DFT results

Crystal & Space group & System & Functional & Remark & Result & measured \\
\hline
In₃AuSr₂ & Cm, No. 8 & - & HSE06 & - & DOS within ~0.2 eV of EF 0.401 states/eV per atom & - \\
MoB₃ & R-3m, No. 166 & Al_{B} center, 1 in 24 & r²SCAN & - & DOS within ~0.4 eV of EF 0.135 states/eV per atom & - \\
Rh₂CaSi₂ & I4/mmm, No. 139 & (100)-oriented surface, 4.0 Å film & SevenNet-0 (machine-learned potential) & - & γ_surf 1.38 J m⁻² & - \\
Cd3Zn3S4Se2 & P1 & neutral Cd vacancy (next to 2 S and 2 Se), 36-atom cell & PBEsol+D3 & doubtful: the moment doesn't fit the electron count, so bands are partly filled on this k-mesh & total spin magnetic moment of the cell 1.765 Bohr magnetons; largest local magnetic moment (spin contribution) 0.432 Bohr magnetons & - \\
LuCo2Ge2 & I4/mmm & - & r²SCAN & - & DOS within ~0.2 eV of EF 0.468 states/eV per atom & - \\
AlCuPdY₃Mg₃ & P3, No. 143 & - & r²SCAN+SOC & - & DOS within ~0.4 eV of EF 0.689 states/eV per atom & - \\
Y5Si3 & P63/mcm & - & r²SCAN+SOC & - & DOS within ~0.4 eV of EF 0.565 states/eV per atom & - \\
NbNaCs₂OF₅ & I4mm, No. 107 & vanadium atom occupying a Nb lattice site, 1 in 4 & PBEsol & - & ΔE_sub -1.11 eV & - \\
Mo₆Nb₂Ti & P-31m, No. 162 & - & r²SCAN & - & mean atomic volume 16.1 Å^3/atom & - \\
Al₂CoHf & P4/mmm, No. 123 & Ti_{Hf} center, 1 in 8 & HSE06 & doubtful & total spin magnetic moment of the cell 9.08 Bohr magnetons & - \\
Sc₂GeSe & R-3m, No. 166 & Bᵢ⁰ center, 28-atom cell & HSEsol & - & DOS within ~0.4 eV of EF 0.174 states/eV per atom & - \\
Co₃Fe₂Ge & P-3m1, No. 164 & (10-10)-oriented surface, 13.8 Å film & PBEsol & - & magnetic moment per atom 1.61 μB/atom & - \\
BaCuBiSe3 & P-1 & Cd substituting for Cu, 1 in 6 & PET-OMat-S (machine-learned potential) & - & ΔE_sub -0.06 eV & - \\
SnAu₂Ba & R-3m, No. 166 & (11-20)-oriented surface, 11.9 Å film & rMS-RPBEl & - & DOS within ~0.2 eV of EF 0.436 states/eV per atom & - \\
Ag5Al2 & I4/mmm & - & PBEsol & - & formation energy from the elements -0.08 eV/atom & - \\
AgInSTe & Cc & - & HSE06 & - & mean atomic volume 29.1 Å^3/atom & - \\
Zr₃C & R-3m, No. 166 & (11-20)-oriented surface, 9.7 Å film & r²SCAN & - & γ_surf 2.11 J m⁻² & - \\
Ni₂Ti₃Zr₂ & C2/m, No. 12 & - & r²SCAN & - & DOS within ~0.2 eV of EF 0.973 states/eV per atom & - \\
SnTi₁₇ & P6/mmm, No. 191 & close pair & LDA & doubtful: it includes the strain energy of another functional's geometry & pair interaction energy E_int (negative values indicate attraction) 0.641 eV & - \\
B-type Y₂O₃ & - & As_{O} center (site 5 of 5), 1 in 18 & PBEsol & - & computed largest Eg near the Fermi energy 2.083 eV; computed energy gap between occupied and unoccupied states 0.285 eV & undoped Y2O3 (cubic bixbyite, Ia-3): optical gap = 5.71 eV (powder, diffuse reflectance) \\
Sr3Al2SnGe & Imm2 & (100) surface, 4.3 Å film & r²SCAN & - & mean NN distance 2.821 angstrom; z_max − z_min of the slab's atomic positions 3.385 angstrom; shortest interatomic distance 2.365 angstrom & - \\
VMgO₃ & Cmcm, No. 63 & (110)-oriented surface, 18.6 Å film & LDA & - & ionization energy 4.10 eV & - \\
TiRh2Fe & C2/m & - & r²SCAN & doubtful: it relaxed to a cell whose proportions differ from the given one's by over 8% & mean atomic volume 13.9 Å^3/atom & - \\
ZrSnSe4 & Cmc21 & - & GLLB-SC & doubtful & me* 0.53 m_0 & - \\